First-principles data

According to LDA, a neutral As-on-N antisite (site 3 of 4) in Ga5AlN4As2 (space group P3m1) (36-atom cell, from the pure elements) (remark: doubtful: it includes the strain energy of another functional's geometry) has a formation energy of 1.3 eV.
At the LDA level, the neutral O vacancy in a sheet of O1 Tl2 (36-atom supercell, O-rich conditions) (remark: doubtful: it includes the strain energy of another functional's geometry) shows a formation energy of 2.7 eV.
At the PBEsol level, Nb1 O4 V1 (space group #4) shows a lattice parameter a of 5.527 Å, a unit-cell parameter b of 4.703 Å and a c of 5.538 Å.
As measured, Hf3 Ni2 Si3 (Cmcm) has a = 3.831, b = 9.862, c = 13.003 Å (diffraction, on the paper's own axes). According to PBEsol, Hf3 Ni2 Si3 (space group #63) has a lattice parameter a of 3.811 Å, a unit-cell parameter b of 9.750 Å and a c of 12.81 Å.
At the PBEsol level, InAl2As3 (space group P3m1) (under -1% of biaxial strain in the (0001) plane ({111} on the underlying cubic axes)) shows a lattice parameter a of 4.069 Å and a c of 10.12 Å.
At the LDA level, the B20 MnSi(001) surface (9.0 Å thick layer) shows a work function Φ of 4.6 eV.
At the MACE-MPA-0 (machine-learned potential) level, LaPd2As2 (space group I4/mmm) shows a formation energy from the elements of -0.9 eV/atom.
Experimentally, S1 Se1 W1 (alloy, P63/mmc) has an optical gap of 1.77 eV (1 layer, micro-photoluminescence peak). At the LDA level, an isolated sheet of S1 Se1 W1 (space group #160) (2-layer stack) shows a calculated smallest direct gap of 1.270 eV.
In experiments on bulk CdF2 (Fm-3m), the optical gap is 8.0 eV (reflection spectroscopy). According to HSE06@PBE, the cubic CdF₂(111) surface (6.3 Å thick layer) has a calculated energy band gap of 5.2 eV.
At the PBE level, the Cd3 Se2 Te1(112̄0) surface (space group #156) (4.5 Å thick layer) shows a specific surface energy of 0.2 J m-2.
At the PBE level, the neutral Si vacancy in Cd1 H6 Si1 (space group #148) (32-atom supercell, referenced to the pure elements) (remark: doubtful) shows a formation energy of 5.2 eV.
According to PBE, the (001) surface of β-MnO2 (space group P42/mnm) (4.3 Å film) (remark: not the ground state) has an average nearest-neighbour interatomic distance of 1.807 Å, a height difference between the highest and lowest nuclei in the film of 2.932 Å and a shortest nearest-neighbor distance of 1.781 Å.
According to PBEsol, B2 NiAl (space group Pm-3m) has a D(E) averaged from about 0.4 eV below to about 0.4 eV above E_F of 0.432 states/eV per atom and a max. Γ phonon freq. (computed cell) of 359.0 cm-1.
At the r2SCAN level, Rh2 Th1 (space group #194) shows a D(E) averaged from about 0.2 eV below to about 0.2 eV above E_F of 0.251 states/eV per atom.
According to rev-vdW-DF2, an isolated sheet of α-GeS (2-layer stack) has an energy of cleavage of 0.5 J m-2.
According to r2SCAN, the (010) surface of Pd2GeSi (space group P21/m) (3.5 Å film) (remark: doubtful) has a D(E) averaged from about 0.2 eV below to about 0.2 eV above E_F of 0.441 states/eV per atom.
According to MACE-MPA-0 (machine-learned potential), the (100) surface of GeSc2SeTe3 (space group Imm2) (14.3 Å film) has a specific surface energy of 0.1 J m-2.
At the r2SCAN level, a neutral Sr interstitial in Ba1 Hf2 O6 Sr1 (space group #65) (cell size N_atoms = 30) shows a calculated largest E_g near the Fermi energy of 3.913 eV and a calculated energy gap between occupied and unoccupied states of 0.000 eV.
At the PBE level, CuPt-ordered GaAlAs2 (space group R3m) shows a calculated smallest direct gap of 0.805 eV.
At the PET-OMAD-S (machine-learned potential) level, substitutional Ge on the Si site (site 1 of 4) in Pt1 Si4 Ti2 Zr1 (space group #6) (site fraction 1/16) shows a substitution energy E_sub of 0.6 eV.
At the PBE+D3(BJ) level, the Al1 As2 In2 Sb1(112̄0) surface (space group #156) (4.4 Å thick layer) shows an E_vac − E_VBM of 5.2 eV.
According to r2SCAN, neutral antisite Nb on the Hf sublattice in C1 Hf1 N1 Nb1 (space group #160) (cell size N_atoms = 28) has a mean outward relaxation of the nearest neighbours around the defect of 0.002 Å and a maximum host-atom displacement of 0.031 Å.
When Se (P3121) is measured, the band gap is 1.8 eV (grey (trigonal)). At the HSE06@PBE level, Se (space group #152) shows a calculated largest E_g near the Fermi energy of 1.062 eV and a calculated energy gap between occupied and unoccupied states of 1.062 eV.
According to PBE, the neutral Cu vacancy in Al4 Cu1 Ti1 (space group #119) (cell size N_atoms = 24) has a D(E) averaged from about 0.4 eV below to about 0.4 eV above E_F of 0.444 states/eV per atom.